First-principles data

At the PBEsol+D3(BJ) level, neutral antisite phosphorus on the boron sublattice (P_B) in wurtzite BP (36-atom host supercell, B-rich regime) (remark: doubtful: it includes the strain energy of another functional's geometry) shows a formation energy of 4.43 eV.

At the r2SCAN level, a gold substitutional on cobalt (Au_Co) (11-fold site) in orthorhombic Co2FeGe2 (space group Pmma) (on 1 of 12 sublattice sites) shows a lattice constant a of 5.028 angstrom, a b lattice parameter of 3.808 angstrom, a length of lattice vector c of 6.824 angstrom, an average nearest-neighbor distance at the 11-coordinate dopant site of 2.626 angstrom and a volumetric strain based on volume per atom of 3.109 %.

At the HISS+SOC level, the (100) facet of orthorhombic BiAlO4 (space group Cmmm) (13.0 Å thick film) (remark: doubtful: it includes the strain energy of another functional's geometry) shows a surface energy per unit area of 2.25 J m-2.

At the HSE06 level, the (100) surface of BaSF (space group C2/m) (8.8 Å film) shows a calculated minimum direct energy gap of 2.827 eV. As measured, bulk BaSF (C2/m) has a band gap of 2.7 eV (optical reflectance).

At the r2SCAN+rVV10 level, the (010) facet of monoclinic ordered Ga2Se1.5Te1.5 (space group Cm) (8.1 Å thick film) (remark: doubtful: it includes the strain energy of another functional's geometry) shows a surface energy per unit area of 0.44 J m-2.

At the MACE-MPA-0 (machine-learned potential) level, neutral antisite calcium on the gold sublattice (Ca_Au) in cubic InAu2Ca (space group Fm-3m) (supercell size: 32 atoms, reference: pure elements) shows a formation energy of 0.34 eV.

According to PBEsol+D3, the (110) surface of Al2GeTe (space group I-42d) (19.0 Å film) (remark: doubtful: it includes the strain energy of another functional's geometry) has a surface energy per unit area of 0.79 J m-2.

At the vdW-DF2 level, a (110) slab of Al4Co5Fe (film thickness ~8 Å) shows a vacuum work function of 5.06 eV.

According to PBEsol, La substituting for Th in Th2Al2C3 (space group Pnnm) (1 in 8) has an average DOS within approximately ±0.4 eV of the Fermi level of 0.251 states/eV per atom.

According to DD-r2SCANH, orthorhombic Ga3InSr2S8 (space group P222) has a calculated electronic band gap of 4.37 eV.

According to HSE06, orthorhombic Cd5Rh2 (space group Pbam) has an average DOS within approximately ±0.4 eV of the Fermi level of 0.310 states/eV per atom.

At the rev-vdW-DF2 level, triclinic Se3S5 (space group P1) shows an effective mass of electrons of 0.61 m0.